First-principles data

crystal  space group  case  theory  remark  result  lab value
SrLaCuTe3  P-1  neutral Sr vacancy, 36-atom cell  DFT-HSE06  -  calculated max. energy gap near EF 1.083 eV; calculated HOMO-LUMO gap 0.000 eV  -
VY3O7  C2221, orthorhombic  neutral oxygen monovacancy (v_O) (site 1 of 5), 44-site supercell  DFT-r2SCAN  doubtful  calculated max. energy gap near EF 1.569 eV  -
cubic SrTiO3  Pm-3m  Zr substituting for Sr, 1 in 8  DFT-PBEsol  doubtful: the moment doesn't fit the electron count, so bands are partly filled on this k-mesh  calculated max. energy gap near EF 2.128 eV; calculated HOMO-LUMO gap 0.000 eV  undoped SrTiO3 (Pm-3m): band gap 3.2 eV (298 K)
orthorhombic strontium stannate  Pnma, orthorhombic  bismuth-on-tin substitution (Bi_Sn), 1 of 8 replaced  vdW-DF  -  calculated max. energy gap near EF 1.531 eV; calculated HOMO-LUMO gap 0.000 eV  undoped SrSnO3 (orthorhombic perovskite, Pnma): band gap 4.27 eV (indirect)
chalcopyrite magnesium germanium phosphide  -  fluorine-on-phosphorus substitution (F_P), 1 of 20 replaced  DD-RSH-CAM+SOC  -  calculated max. energy gap near EF 1.561 eV; calculated HOMO-LUMO gap 1.561 eV  undoped MgGeP2 (sphalerite, F-43m): band gap 2.0 eV
cadmium sulphide  Pmmn, orthorhombic  selenium-on-sulfur substitution (Se_S) (site 1 of 2), 1 of 12 replaced  DFT-HSE06  -  calculated max. energy gap near EF 2.132 eV; calculated HOMO-LUMO gap 2.132 eV  undoped CdS (β): band gap 2.5 eV (single crystal)
CrPO5  Cc, monoclinic  neutral phosphorus on the chromium site (P_Cr), 28-site supercell  HSE12  -  calculated max. energy gap near EF 3.449 eV; calculated HOMO-LUMO gap 3.449 eV; net spin magnetization integrated over the cell 3 μB; max. atomic spin moment ms 1.138 μB  -
Rb4PbBr6  R-3c  Ga substituting for Pb, 1 in 4  r2SCAN+rVV10  -  calculated max. energy gap near EF 2.190 eV; calculated HOMO-LUMO gap 0.595 eV  -
CuAu-type copper indium sulfide  -  niobium-on-indium substitution (Nb_In), 1 of 8 replaced  DFT-HSE06  -  calculated max. energy gap near EF 1.070 eV; calculated HOMO-LUMO gap 0.519 eV  undoped CuInS2 (phase not stated): band gap 1.45 eV (photocathode material)
Hg2Cd3STe4  P1, triclinic  zinc-on-cadmium substitution (Zn_Cd) (next to 4 Te), 1 of 9 replaced  DFT-HSE06  -  calculated max. energy gap near EF 0.794 eV; calculated HOMO-LUMO gap 0.794 eV  -
Cd4Mg2SeTe5  Pmm2, orthorhombic  neutral magnesium monovacancy (V_Mg) (site 1 of 2), 24-site supercell  DFT-HSE06  doubtful: the moment doesn't fit the electron count, so bands are partly filled on this k-mesh  calculated max. energy gap near EF 1.332 eV; calculated HOMO-LUMO gap 0.000 eV; net spin magnetization integrated over the cell 1.25 μB; max. atomic spin moment ms 0.210 μB  -
β-Li3TaO4  C2/c  Nb substituting for Ta, 1 in 4  DFT-PBEsol  -  calculated max. energy gap near EF 4.271 eV; calculated HOMO-LUMO gap 4.271 eV  undoped Li3TaO4 (C2/c): smallest direct gap 4.85 eV (diffuse reflectance)
Hg2CdTe3  I-4m2, tetragonal  silver-on-mercury substitution (Ag_Hg), 1 of 10 replaced  DFT-HSE06  -  calculated max. energy gap near EF 0.492 eV; calculated HOMO-LUMO gap 0.000 eV  -
platinum monosulfide  P42/m, tetragonal  germanium-on-sulfur substitution (Ge_S), 1 of 16 replaced  B1WC  -  calculated max. energy gap near EF 0.954 eV; calculated HOMO-LUMO gap 0.954 eV  undoped PtS (P42/mmc): band gap 0.64 eV (thermal gap)
Bi3Sb9Se11ClTe6  Cm, monoclinic  -  DFT (LDA)  -  calculated max. energy gap near EF 0.300 eV; calculated HOMO-LUMO gap 0.000 eV  -
CuBaPS4  I-4, tetragonal  neutral phosphorus monovacancy (V_P), 28-site supercell  HISS  -  calculated max. energy gap near EF 2.399 eV; calculated HOMO-LUMO gap 0.677 eV; net spin magnetization integrated over the cell 1 μB; max. atomic spin moment ms 0.381 μB  -
Ga2Na2SSe3  C2, monoclinic  neutral sodium monovacancy (V_Na), 48-site supercell  DFT-r2SCAN  -  calculated max. energy gap near EF 2.630 eV; calculated HOMO-LUMO gap 0.000 eV  -
demicheleite-(Br) (bismuth sulfide bromide)  -  chlorine-on-bromine substitution (Cl_Br), 1 of 8 replaced  r2SCAN+rVV10  -  calculated max. energy gap near EF 2.255 eV; calculated HOMO-LUMO gap 2.255 eV  undoped BiSBr (SbSI type, Pnma): band gap 1.88 eV
wolframite-type ScTaO4  P2/c  Pt substituting for Sc, 1 in 4  DFT-HSE06  -  calculated max. energy gap near EF 1.413 eV; calculated HOMO-LUMO gap 1.413 eV; net spin magnetization integrated over the cell 1 μB; max. atomic spin moment ms 0.591 μB  -
Al3GaN4  P-1, triclinic  neutral aluminum monovacancy (V_Al) (site 2 of 3), 32-site supercell  DFT-HSE06  doubtful: the moment doesn't fit the electron count, so bands are partly filled on this k-mesh  calculated max. energy gap near EF 2.952 eV; calculated HOMO-LUMO gap 0.000 eV; net spin magnetization integrated over the cell 0.778 μB; max. atomic spin moment ms 0.374 μB  Al0.75Ga0.25N (alloy, wurtzite, P63mc): band gap 5.25 eV (film, 300 K, deep-UV photoluminescence)
Zn2Pb3S5  Cm, monoclinic  antimony-on-sulfur substitution (Sb_S) (site 3 of 5), 1 of 15 replaced  sX-LDA  -  calculated max. energy gap near EF 0.769 eV; calculated HOMO-LUMO gap 0.000 eV; max. atomic spin moment ms 0.306 μB  -
In5P2As3  Cm, monoclinic  -  PBE0-1/3  -  calculated max. energy gap near EF 2.033 eV; calculated HOMO-LUMO gap 2.033 eV  In5P2As3 (alloy, F-43m): band gap 0.79 eV (film, 77 K, photoluminescence)
Cu5Si10Ge2P13  Cm, monoclinic  small pair separation  r2SCAN+D3(BJ)-ATM  -  calculated max. energy gap near EF 0.453 eV; calculated HOMO-LUMO gap 0.453 eV  -
FeMgF4  C2/c, monoclinic  chlorine-on-fluorine substitution (Cl_F) (next to 1 Fe and 2 Mg), 1 of 16 replaced  M05-2X  doubtful  calculated max. energy gap near EF 8.270 eV  -